| Compound | Space group | Method | Longitudinal wave speed cL in a polycrystal [km s⁻¹] | Aggregate shear-wave velocity VS [km s⁻¹] | Debye temperature ΘD from the average sound velocity [K] | experiment |
|---|---|---|---|---|---|---|
| Y3ZrTi2N6 | C2/m | PBEsol | 8.288 | 4.996 | 719.3 | - |
| FrRbTiCl6 | F-43m | PET-MAD-S 1.6 (machine-learned potential) | 2.837 | 1.563 | 168.0 | - |
| AlGa2As3 | Cmc2_1 | PBEsol | 5.117 | 2.930 | 342.2 | - |
| WMoCo2 | Cmmm | PBEsol | 6.035 | 3.225 | 460.8 | - |
| ReMn2CrTa2 | C2/m | PBEsol | 5.186 | 2.512 | 350.3 | - |
| GeSi11 | Pmm2 | LDA | 8.203 | 4.853 | 590.2 | - |
| In2Au2Te3Se | P1 | PBEsol | 2.322 | 1.261 | 136.9 | - |
| HfCuZn | Immm | PBEsol | 4.195 | 2.140 | 288.1 | - |
| Rh2PdAuNi4Ge4 | I4mm | PBEsol | 4.996 | 2.239 | 317.8 | - |
| tungsten triselenide | Im-3 | PBEsol | 4.612 | 2.756 | 325.8 | - |
| W | Pm-3n | r2SCAN | 5.217 | 2.789 | 366.6 | W (Im-3m): transverse speed of sound = 2.89 km/s (polycrystal, 295 K); W (Pm-3n): longitudinal speed of sound = 4.907 km/s (film, picosecond ultrasonics); W (bcc, Im-3m): Debye temperature = 400 K |
| Rh4TiHf3As4 | P-43m | SOGGA11 | 4.930 | 2.495 | 315.9 | - |
| AgLi3Sr2Ba2As4 | Imm2 | r2SCAN | 4.283 | 2.623 | 291.9 | - |
| IrRh3P4S4 | R3 | PBEsol | 7.058 | 4.114 | 553.4 | - |
| Sn2Si3Ge3 | Cm | PET-OMat-S (machine-learned potential) | 4.971 | 2.956 | 333.0 | - |
| MgLu3O | Pm-3m | MACE-MPA-0 (machine-learned potential) | 3.866 | 2.067 | 247.3 | - |
| MnTa | Pm-3m | PET-OMAD-S (machine-learned potential) | 5.107 | 2.656 | 368.9 | - |
| LiCu3TiTe4 | P-43m | PET-MAD-S 1.6 (machine-learned potential) | 3.169 | 1.509 | 172.5 | - |
| Ra2MgSeO6 | Fm-3m | PET-MAD-S 1.6 (machine-learned potential) | 5.336 | 3.231 | 450.5 | - |
| MoNb | Fd-3m | PET-OMAD-S (machine-learned potential) | 5.412 | 2.489 | 329.4 | Nb0.5Mo0.5 (alloy, bcc, Im-3m): Debye temperature = 380 K (calorimetric) |
| CuPd2Mg | Fm-3m | MACE-MPA-0 (machine-learned potential) | 4.358 | 2.000 | 273.7 | - |
| ordered AlP0.8Sb0.2 | Imm2 | PBEsol | 6.813 | 3.798 | 449.5 | - |
| MoNb7C4 | P3m1 | PBEsol | 6.830 | 3.587 | 500.3 | - |
| IrHfLiGe | F-43m | PET-MAD-S 1.6+D3(BJ) (machine-learned potential) | 4.352 | 2.150 | 291.3 | - |
| TiMg6O8 | Fm-3m | PET-OMat-S (machine-learned potential) | 8.717 | 5.234 | 791.7 | - |
| Al2Si2AsP | Cm | PET-OMAD-S (machine-learned potential) | 6.883 | 3.849 | 461.0 | - |
| Ta2WRu | F-43m | PET-OMAD-S (machine-learned potential) | 4.774 | 2.468 | 327.0 | - |
| CdZn2Pd3Mg3Ba3 | Cm | PBEsol | 3.316 | 1.722 | 193.5 | - |
| NaLiAgP | F-43m | PET-MAD-S 1.6 (machine-learned potential) | 4.363 | 2.162 | 284.2 | - |
| K2SBr6 | Fm-3m | PET-MAD-S 1.6 (machine-learned potential) | 2.663 | 1.435 | 152.6 | - |
| NbHfK2O6 | Fm-3m | PET-OMAD-S (machine-learned potential) | 7.092 | 4.006 | 559.0 | - |
| Mg4Zn4Se3S5 | P1 | HSE06 | 5.196 | 2.627 | 310.3 | - |